{"formula": "ordered CdS0.5Se0.5", "sg": "P-4m2, no. 115", "case": "(001)-plane biaxial strain: -1.5%", "xc": "GGA-PBEsol", "remark": "without LO-TO splitting", "highest-frequency Γ mode without LO–TO splitting [cm^-1]": 257}
{"formula": "brookite TiO2", "case": "(001)-plane biaxial strain: -1.2%", "xc": "GGA-PBEsol", "maximum distance from O to its first-shell neighbors [Å]": 2.053, "strain along the (001) plane normal [%]": 1.207}
{"formula": "Y2PCl3", "sg": "P4/mmm, no. 123", "xc": "GGA-PBEsol", "DOS near EF (about ±0.2 eV) [states/eV per atom]": 0.241}
{"formula": "Ge2SiN4", "sg": "Pm, no. 6", "xc": "LAK", "hole effective mass (harmonic mean over directions) [m₀]": 1.553}
{"formula": "tungsten vanadium oxide WVO4", "sg": "I-4m2, no. 119", "xc": "GGA-PBEsol", "cell volume per atom [Å³ per atom]": 10.2}
{"formula": "PbSnTe2", "sg": "R-3m", "xc": "LAK", "remark": "without LO-TO splitting", "highest-frequency Γ mode without LO–TO splitting [cm^-1]": 101, "lab value": "Pb0.5Sn0.5Te (alloy, cubic rocksalt, Fm-3m): highest zone-centre phonon 29.04 cm⁻¹ (5 K, inelastic neutron scattering)"}
{"formula": "tin platinum sulfide SnPtS4", "sg": "P2/m, no. 10", "case": "(001) biaxial strain, ε∥ = -2.25%, ε⊥ = 0", "xc": "PBE+D3(BJ)", "energy difference ΔE with respect to the unstrained lattice [meV per atom]": 8.738, "direction-averaged in-plane stress σip (positive for tension) [GPa]": -3.168}
{"formula": "strontium zirconium ruthenium oxide Sr2ZrRuO6", "sg": "I4/m, no. 87", "case": "at 3 GPa", "xc": "GGA-PBEsol", "DOS near EF (about ±0.2 eV) [states/eV per atom]": 0.258, "DOS spin polarization near EF [%]": -91.07, "largest local spin magnetic moment μ_spin [μB]": 1.384}